{"compound": "NbAg3S2Te2", "space_group": "C2, No. 5", "method": "GGA-PBEsol", "remark": "doubtful: the gap is so narrow that the bands may be inverted", "hole mass (harmonic mean over directions) [m_e]": 0.652}
{"compound": "PS", "space_group": "C2/c, No. 15", "system": "at p = 2 GPa", "method": "PET-MAD-S 1.6+D3(BJ) (machine-learned potential)", "lowest optical phonon at the zone centre (negative if imaginary) [cm⁻¹]": 17.15}
{"compound": "F", "space_group": "Fmmm, No. 69", "system": "at p = 2 GPa", "method": "SevenNet-0+D3(BJ) (machine-learned potential)", "remark": "without LO-TO splitting", "highest zone-center phonon [cm⁻¹]": 1004}
{"compound": "AlRbPH", "space_group": "P63mc, No. 186", "system": "+1.5% biaxial strain parallel to (0001)", "method": "SCAN", "energy relative to the unstrained cell [meV/atom]": 3.539, "mean in-plane stress, positive in tension [GPa]": 1.578}
{"compound": "Al4Zn2Ce2SiGe", "space_group": "Amm2, No. 38", "method": "GGA-PBEsol", "density of states within about 0.2 eV of the Fermi level [states/eV per atom]": 1.555, "spin polarisation near the Fermi level [%]": 45.36, "largest spin moment on one atom [μB]": 0.380}
{"compound": "Al3Ru", "space_group": "P-3m1, No. 164", "method": "r²SCAN", "resistivity from phonons at 300 K (in the basal plane) [μΩ cm]": 14.40, "resistivity from phonons at 300 K (along c) [μΩ cm]": 11.16, "electron-phonon coupling constant λ": 0.667, "electrons' mean free path at 300 K [nm]": 7.711}
{"compound": "ordered SnS1.5Se0.5", "space_group": "Pm, No. 6", "method": "r2SCAN+rVV10", "lattice constant a [Å]": 6.049, "lattice constant b [Å]": 3.703, "lattice constant c [Å]": 6.408, "density [g/cm³]": 4.773, "mean distance to the nearest neighbour [Å]": 2.595, "β of the conventional cell [°]": 90.04}
{"compound": "ZnInF3", "space_group": "Pm-3m, No. 221", "method": "LDA", "formation energy [eV per atom]": -2.16}
{"compound": "gupeiite (Fe3Si)", "system": "uniaxially strained by -2.4% along [001]", "method": "HSE", "volume [Å³ per atom]": 12.2, "lab value": "unstrained Fe3Si (Fm-3m): volume = 11.34 Å³/atom (diffraction)"}
{"compound": "AlGa4P4As", "space_group": "I-4m2, No. 119", "method": "MACE-MPA-0 (machine-learned potential)", "lowest optical phonon at the zone centre (negative if imaginary) [cm⁻¹]": 68.23}
{"compound": "Ga3RuMg2", "space_group": "R-3m, No. 166", "system": "-3% biaxial strain parallel to (0001)", "method": "r²SCAN", "lattice constant a [Å]": 5.078, "lattice constant c [Å]": 12.63, "density [g/cm³]": 6.337, "mean distance to the nearest neighbour [Å]": 2.676, "shortest distance from Ga to its first shell of neighbours [Å]": 2.539, "longest distance from Ga to its first shell of neighbours [Å]": 3.036}
{"compound": "GaIrRuV", "space_group": "F-43m, No. 216", "method": "PBEsol+DMFT", "largest lasting moment of a d shell in the paramagnet [μB]": 0.828, "largest instantaneous moment of a d shell [μB]": 1.941, "mass enhancement of the quasiparticles": 1.699}